With HISS, we obtain for NbCo₂Si₂ in I4/mmm, No. 139 a near-Fermi-level density of states (DOS, window half-width ≈ 0.4 eV) of 0.297 states/eV per atom and a largest normal-mode wavenumber at the simulation cell's Brillouin-zone center of 571.4 cm⁻¹.

In experiments on unstrained CuSbS2 (Pnma), the volume is 20.69 Å³/atom (diffraction). Calculations on chalcostibite CuSbS2 in Pnma (+2.4% uniaxial strain along [100]) with r²SCAN yield a volume of 21.3 Å3/atom.

With r²SCAN, we obtain for Mg₄Hg₂Se₄TeS in Cm, No. 8 a minimum optical phonon frequency ω_min at the Γ point (imaginary modes negative) of 22.93 cm⁻¹.

Calculations on ordered Sn₀.₂₅Si₀.₇₅ in P4̄m2, No. 115 (at 1 GPa) with HSE06 yield a calculated band gap of 0.74 eV.

Calculations on BaMgCu in P6̄m2, No. 187 with PBEsol yield a C13 of 20.28 GPa, a C33 of 28.27 GPa, a C44 of 11.96 GPa, a direction-averaged ω_p of 4.215 eV, a ħω_p,ab of 4.562 eV and an intraband plasma frequency ω_p (E ∥ c) of 3.418 eV.

With PET-OMAD-S (machine-learned potential), we obtain for Ni₃PdIn₄ in Im3̄m, No. 229 a volume of 15.6 Å3/atom.

With MACE-MPA-0 (machine-learned potential), we obtain for Cs2ZnF5 in P4/mmm (+1% biaxial strain in the (001) plane) a strain energy per atom of 0.533 meV atom⁻¹ and a mean biaxial stress (tension positive) of 0.352 GPa.

With r²SCAN, we obtain for CrMoNi₈ in P4/m, No. 83 a minimum optical phonon frequency ω_min at the Γ point (imaginary modes negative) of 158.1 cm⁻¹.